Formula, Space group, Case, observed, Functional, V/N [Å3/atom]
beta′-ZnAg, Pm-3m, -, volume = 15.72 Å³/atom (diffraction), PBEsol, 15.1
HgGaSn2O6, R3, -, -, PBEsol, 12.4
Zr4CN3, "Pm-3m, #221", ε_biax = -2.4% in the (001) plane, -, PET-MAD-S 1.6 (machine-learned potential), 11.9
GaAlN2, P3m1, -, -, SevenNet-0 (machine-learned potential), 11.2
MgZn2Se3, P3m1, -, -, PBEsol, 23.6
KGaSe2, I-42d, +2.4% biaxial strain in the (001) plane, -, r2SCAN, 29.2
HfMoSi2C4, P3m1, -3% biaxial strain in the (0001) plane, -, PBE, 12.0
CdHgSTe, R3m, -, -, Stillinger-Weber (force field), 29.1
ordered NiGe0.25Si0.75, "R3, #146", ε_biax = -2.4% in the (0001) plane, -, PET-OMat-S (machine-learned potential), 11.7
ordered Si0.25Ge0.75, "P-6m2, #187", -, -, PBE, 23.0
ordered In0.375Al0.625N, "Cm, #8", -, -, PET-OMat-S (machine-learned potential), 12.5
Li4CaCdGe2, "R-3m, #166", ε_biax = +1% in the (0001) plane, -, SevenNet-0 (machine-learned potential), 18.1